r²SCAN predicts that 6H-GaP (space group P63mc) has a theoretical least direct gap of 1.92 eV. In experiments on GaP (F-43m), the smallest direct gap is 2.78 eV (298 K, at zone centre).
r²SCAN+U gives Ba7PbMn6O20 (space group Cm) a theoretical least direct gap of 1.86 eV.
HSE06 predicts that BiMgZnAlTe2 (space group P3m1) has a theoretical least direct gap of 1.19 eV.
HSE06+D3 predicts that WMoSe2S2 (space group P-6m2) has a theoretical least direct gap of 1.06 eV, a density of 7.74 g/cm³ and an energy above competing phases of 57 meV/atom. As measured, WMoSe2S2 (alloy, P63/mmc) has an optical gap of 1.74 eV (nanostructure, UV-Vis absorbance).